Ag2CuTaTe4 (No. 111) was studied in r²SCAN, where its total magnetic moment per atom equals 0.0 μB per atom.
Na2CdSiSe4 (I-4) was studied in HSE06+D3, where its total magnetic moment per atom equals 0.0 μB per atom.
Within HSE, KNaLa2Ag(BO3)3 (No. 46) is found to have a theoretical minimum direct band gap of 4.38 eV.
Ba7Ir2O13 (No. 5) was studied in r²SCAN, where its density equals 6.76 g/cm³, its energy relative to competing phases equals 15 meV per atom and its cohesive energy E_c equals 5.26 eV atom⁻¹.
Ca4Al2Sb2Se3 (No. 166) was studied in r2SCANh, where its theoretical minimum direct band gap equals 2.42 eV, its bandgap calculated with spin–orbit coupling (SOC) equals 1.24 eV, its density equals 3.86 g/cm³ and its energy relative to competing phases equals 25 meV per atom.
Within r2SCAN+U, Cu2V4O11 (C2/m) is found to have a bulk modulus B of 124 GPa.
Within r2SCAN+rVV10, a neutral Bi vacancy in Pr4YAu2Bi (I4/mcm) (Bi-rich) is found to have a defect formation enthalpy ΔH_f of 3.8 eV.
BaBi2Te4 (No. 62) was studied in r2SCAN+rVV10, where its formation energy per atom equals -0.8 eV atom⁻¹.
A neutral O vacancy in La2FeAlO6 (R-3) was studied in r2SCAN+U, where its change in total cell magnetization due to one vacancy equals 2 μ_B.
Within r2SCAN+rVV10, the RhTaO4(100) surface (No. 109) is found to have an ionization potential (IP) of 6.4 eV.
Within r²SCAN, La3OsIr2In3 (No. 189) is found to have a G of 26 GPa and a Young modulus of 73 GPa.
U2Zr6P9 (P-31m) was studied in r²SCAN, where its formation energy per atom equals -1.4 eV atom⁻¹.
Within r2SCAN+D4, the SiSe2(100) surface (No. 14) is found to have an ionization potential (IP) of 6.2 eV.
La2NiSnO6 (No. 14) (ion: O, by: vacancy, directions: 3) was studied in r2SCAN+U (on a learned potential's structures, which DFT didn't relax again where its forces were small, with any size correction from that potential's own relaxations) (remark: here with no correction for the supercell's size), where its 3D O vacancy migration barrier equals 1.03 eV.
Within r²SCAN, Ti2Ta2AlC3 (No. 186) is found to have a G of 151 GPa and a Young modulus of 367 GPa.
Within r2SCAN+D4, Ga2SbSe2 (No. 166) is found to have a mean atomic volume of 27 Å³/atom.
schafarzikite-type CoAs2O4 was studied in r2SCAN+U, where its bulk modulus B equals 66 GPa.
Within r²SCAN, ZrZnAl6 (No. 123) is found to have a mean atomic volume of 17 Å³/atom.
ordered PbZr0.75Ti0.25O3 (No. 107) was studied in r²SCAN, where its total magnetic moment per atom equals 0.0 μB per atom.
the Cu3As(110) surface (No. 220) was studied in RPBE, where its ΔE_CO* (RPBE) equals -0.90 eV.
Experimentally, NaCoF3 (Pnma) has a volume of 11.83 Å³/atom (293 K, diffraction). NaCoF3 (No. 62) was studied in HSE, where its mean atomic volume equals 12 Å³/atom.
Within r²SCAN, half-Heusler HfCoSb (No. 216) is found to have a theoretical minimum direct band gap of 2.04 eV.
Within r²SCAN, Er2Ru2Sn (No. 15) is found to have a density of 10.40 g/cm³, an energy relative to competing phases of 13 meV per atom and an electronic density of states at the Fermi level N(E_F) of 0.26 per eV per atom.
Within HSE, Na3Ag3As2 (No. 166) is found to have a theoretical E_g of 0.8 eV.